* CuAsTe in Pnma: r2SCAN current spin polarization P (majority minus minority) 0.00 %, minimum plasma frequency over all directions 1.71 eV, maximum plasma frequency over all directions 1.85 eV, ρ0λ 67.8 10⁻¹⁶ Ω m², product of bulk resistivity and mean free path along the most favourable axis 63.0 10⁻¹⁶ Ω m², ρ0λ along the worst transport axis 77.9 10⁻¹⁶ Ω m²
* Rb3InBi2 in #72: r2SCAN density 4.69 g/cm^3, energy above the lowest-energy combination of other phases -15 meV atom⁻¹, cohesive energy 2.03 eV per atom
* CdSbSe2Cl in #62, (100) facet: r2SCAN+rVV10 specific surface energy 0.3 J m⁻²
* orthorhombic MgSiN2 in #33, temperature: 300: PBEsol lattice thermal conductivity along the most conductive direction at 300 K from the Boltzmann transport equation with PBEsol 55.01 W/m·K, average κL at 300 K without isotope scattering (PBEsol, phonon BTE) 54.67 W/m·K, four-phonon scattering fraction for heat-carrying phonons at 300 K (BTE, PBEsol) 2.5 %, Λ50 (PBEsol phonon BTE, 300 K) 195.0 nm, a-axis lattice thermal conductivity at 300 K (BTE, PBEsol) 47.86 W/m·K, BTE-calculated LTC parallel to the b axis at 300 K using the PBEsol functional 55.01 W/m·K [measured: thermal conductivity 21.9 W/(m K) (ceramic)]
* Li6Au3Tl in P21/m, wavelength: 1240, thickness: 10: r2SCAN minimum ħω_p over polarizations 3.15 eV, second-highest principal plasma energy divided by the highest 0.79, reflectance (1240 nm) 79 %, LSPR quality factor −ε′/ε″ (λ = 1240 nm) 0.67, lightness in CIE L*a*b* colour space 88, red–green coordinate a* 1
* SbTeSe3 in P-1, (010) surface: r2SCAN+rVV10 specific surface energy 0.2 J m⁻²
* Cu5Ge in #189, spin-orbit: if heavy: r2SCAN line resistivity at 8 nm linewidth and 300 K (square cross-section, r2SCAN with any spin-orbit coupling correction) 11.4 μΩ·cm
* Ge2Te3 in C2, temperature: 300: r2SCAN+rVV10 κL along the highest-κ direction at 300 K (r2SCAN, BTE) 0.57 W/m·K, average lattice thermal conductivity κL at 300 K without isotope scattering (Boltzmann transport equation, r2SCAN) 0.49 W/m·K, proportion of heat-carrying phonon scattering due to four-phonon interactions in an r2SCAN BTE calculation at 300 K 26.4 %, phonon mean-free-path at a normalised accumulated thermal conductivity of 0.5 at 300 K (Peierls–Boltzmann equation, r²SCAN) 23.3 nm, r2SCAN phonon thermal conductivity in the a direction at 300 K from Boltzmann transport theory 0.56 W/m·K, κ_lat,b (300 K, BTE, r2SCAN) 0.57 W/m·K
* Na6WP4 in P63mc: perturbation theory (r2SCAN) optical dielectric constant (AMSET input) 5.7
* IrCu2Ga7 in #128: r2SCAN magnetic moment 0.0 μB/atom
* Ru3Os in #194: r2SCAN modulus of rigidity 226 GPa, tensile modulus 561 GPa
* Sc4Bi3Te in #65: the Boltzmann equation for a metal (r2SCAN, scaled by Ziman's formula, with PBEsol's spin-orbit correction) ρph(77 K) from Ziman's formula (r2SCAN, with any SOC correction) 4.15 μΩ·cm
* TlBrF in #127, temperature: 900, bands: hse06, carriers: holes, doping: 19: AMSET without the carriers' screening of phonons (r2SCAN's bands fitted to HSE06's, with spin-orbit coupling) S (AMSET, p = 10¹⁹ cm⁻³, T = 900 K) 588 μV K⁻¹, AMSET-calculated p-type power factor maximized over carrier concentration at 900 K 3.9 μW/(cm K²), maximum p-type power factor along the best axis at 900 K from AMSET 5.6 μW/(cm K²), AMSET peak σS² along the most favorable axis divided by σS² along the least favorable axis at equal p-type doping and 900 K 14.8, p-type zT_max at 900 K for an assumed κ_lat 0.31
* BiScSe in Pnma: HSE06 calculated minimum direct band gap 0.27 eV
* alpha-ZnP2O6 in #15, temperature: 300: HSE06 largest principal value of the lattice thermal conductivity tensor at 300 K (HSE06, phonon BTE) 6.63 W/m·K, isotropic average of κl at 300 K in the absence of isotopic disorder (HSE06 Boltzmann transport calculation) 3.43 W/m·K, relative weight of the four-phonon channel in the scattering of phonons that carry heat, from HSE06-based Boltzmann transport at 300 K 17.2 %, cutoff MFP giving half of the total lattice thermal conductivity at 300 K by the BTE with the HSE06 hybrid functional 5.2 nm, BTE-calculated a-axis lattice thermal conductivity κL at T = 300 K at the HSE06 level 2.02 W/m·K, κph,b (300 K, HSE06 BTE) 1.83 W/m·K
* SrCa2P2 in #164: Boltzmann equation in r2SCAN fraction of the phonon thermal conductivity carried by interband tunneling at 300 K (r2SCAN BTE) 3.06 %, ratio of κL in the most conductive direction to that in the least conductive at 300 K (Boltzmann transport, r²SCAN) 1.21, lowest directional κL at 300 K (r2SCAN, phonon BTE) 3.72 W/m·K, average relative linewidth ⟨Γ/ω⟩ at 300 K from the r2SCAN phonon Boltzmann equation 1.91 %, lattice thermal conductivity (κxx + κyy + κzz)/3 at 300 K (r2SCAN, BTE) 4.24 W/m·K, average lattice thermal conductivity at 300 K for a grain size of 20 nm (r2SCAN) 1.89 W/m·K
* CdSe2O5 in #15: HSE06 volume 16 Å^3/atom [measured: volume 14.89 Å³/atom (298 K, diffraction)]
* NbMn2Ni9 in P4/mmm, double counting: fixed, bands: r2scan, kelvin: 600: r2SCAN+DMFT at 600 K with a fixed double counting relative change in resistivity for a tenfold reduction in the assumed scattering rate 11 %, DMFT-calculated S²/ρ in the PM phase at 600 K 0.9 μW/(cm K²), κel (DMFT, PM phase, T = 600 K) 13.0 W/m·K
* RbAuS in #63: r2SCAN+rVV10 compression modulus 21 GPa
* matlockite-type BaClF in #129, temperature: 300, mass of: Cl, mass: 79.9: Boltzmann equation in r2SCAN, with Cl's mass set to 79.9 relative coherence contribution to the lattice thermal conductivity at 300 K (BTE, r2SCAN, one element's mass changed) 3.95 %, r2SCAN BTE 4ph share of heat-carrying phonon scattering at T = 300 K with mass substitution on one element 15.5 %, κ-weighted median phonon MFP at 300 K with mass substitution on one element (Boltzmann transport, r2SCAN meta-GGA) 13.9 nm, κph,a (300 K, r2SCAN BTE, modified mass for one atomic species) 3.15 W/m·K, κl,b (300 K, BTE, r2SCAN, mass substitution on one element) 3.15 W/m·K, c-axis lattice thermal conductivity at 300 K from the Boltzmann transport equation in r2SCAN with the atomic mass of one element altered 2.33 W/m·K
* ordered Ga0.75Al0.25N in #6: Meep, on r2SCAN with the gap of HSE06 zone efficiency of a planar lens at 532 nm 39.8 %
* CdIn5S8 in #216: r2SCAN line resistivity at 8 nm linewidth and 300 K (square cross-section, r2SCAN with any spin-orbit coupling correction) 192.9 μΩ·cm, Drude momentum relaxation time of electrons at 300 K in r2SCAN, with any spin-orbit coupling correction included 4.4 fs, ρph(77 K) from Ziman's formula (r2SCAN, with any SOC correction) 27.52 μΩ·cm, plasma energy ħω_p (r2SCAN) 2.70 eV, phonon-limited TCR at 300 K (r2SCAN, including any SOC correction) 0.357 % per K, ratio of worst-direction to best-direction resistivity in r2SCAN, after any SOC correction 1.00
* CaNi3 in R-3m: r2SCAN+rVV10 width of the hyperbolic energy window 0.00 eV, CIELAB chroma 4, lightness in CIE L*a*b* colour space 81, red–green coordinate a* 0.00, b* value 4, minimum ħω_p over polarizations 2.73 eV
* Ba3IrO7 in #127: r2SCAN density 6.84 g/cm^3, energy above the lowest-energy combination of other phases 112 meV atom⁻¹, cohesive energy 4.95 eV per atom, density of states at the Fermi level 0.38 per eV per atom